Simulation summary

We ran HSE06@PBE on TaO2F (P4/mmm) (+0.75% uniaxial strain along [110]) and found that its computed band gap is 3.39 eV. In the lab, unstrained TaO2F (perovskite-type with empty A site, Pm-3m) shows a band gap of 4.1 eV (powder, diffuse reflectance). We ran GW (G₀W₀@PBE) on rock-salt KBr and found that its computed smallest direct gap is 7.153 eV. When KBr (Fm-3m) is measured, the band gap is 7.6 eV. We ran r²SCAN on Zr2CN (P4/mmm) (+3% uniaxial strain along [001], other dimensions held) and found that its computed band gap is 0.00 eV. When ordered MgSn₀.₅Si₀.₅O₃ (R3) (cell parameters taken from Mg₂GeSiO₆) is calculated with LDA, the computed band gap is 4.04 eV.